Compound  Space group  Case  Theory  Result  expt.
Ti3Mo2Cu  P4/mmm  -  DFT-PBEsol  B0 164 GPa  -
ordered AlAs0.25Sb0.75  R3m  -  DFT-r2SCAN  calculated band gap Eg 0.8 eV  -
Mg3Pt4Al  I4/mmm  -  SG4  average volume per atom 15 Å³ per atom  -
Ni3Pd2CuSn2  Pm  -  DFT-r2SCAN  average volume per atom 14 Å³ per atom  -
potassium peroxide  Cmce  uniaxial strain ε = +1.5% along [100]  PET-MAD-S 1.6+D3(BJ) (machine-learned potential)  average volume per atom 18 Å³ per atom  unstrained KO (Cmce): volume = 19.10 Å³/atom (diffraction)
ordered Mg0.2Zn0.8S0.2Se0.8  R3m  biaxial ε∥ = -0.75%, (10-10) plane  DFT-PBEsol  average volume per atom 22 Å³ per atom  -
C10H8N2  P21/c  -  rVV10  electron effective mass 4.79 m₀  -
SrYMg4Co2  Amm2  lattice parameters set to SrYMg4Pt2 values  DFT-HSE06  calculated band gap Eg 0.0 eV  -